| Formula | Space group | Theory | Theoretical band gap [eV] | experiment |
|---|---|---|---|---|
| PbF2 | P63mc | G0W0 with spin-orbit coupling | 6.32 | PbF2 (cubic, Fm-3m): band gap 5.0 eV |
| NaZnAs | Pca21 | DFT-HSE06 | 1.33 | - |
| RbKTa2O6 | Cm | DD-r2SCANH with spin-orbit coupling | 4.30 | - |
| BiTaO4 | P2/c | DFT-HSE06 | 3.91 | BiTaO4 (P-1): band gap 3.06 eV (powder, UV-vis diffuse reflectance) |
| Zn2P2Se6 | P-31m | DFT-HSE06 | 1.95 | - |
| Li8CeO6 | R-3 | DFT-HSE06 | 4.59 | - |
| Ru3Al2 | I4/mmm | DFT-r2SCAN | 0.00 | - |
| Zn3SeS2 | R3m | DFT-HSE06 | 2.76 | - |
| LaPdGe | Pnma | DFT-r2SCAN | 0.00 | - |
| CaAl2Se4 | Cccm | DFT-HSE06 | 3.90 | - |
| CsYBeSe3 | Cmcm | DFT-HSE06 | 2.93 | - |
| MgZnGa4N4 | P-3m1 | DFT-HSE06 | 2.42 | - |
| WOBr3 | P-1 | r2SCAN+rVV10 | 0.49 | - |
| K2Li(SCN)3 | Pna21 | DFT-HSE06 | 5.67 | - |
| GaGeTe | R-3m | DFT-HSE06 | 0.90 | - |
| BiMgSe2I | C2/m | DD-r2SCANH with spin-orbit coupling | 2.01 | - |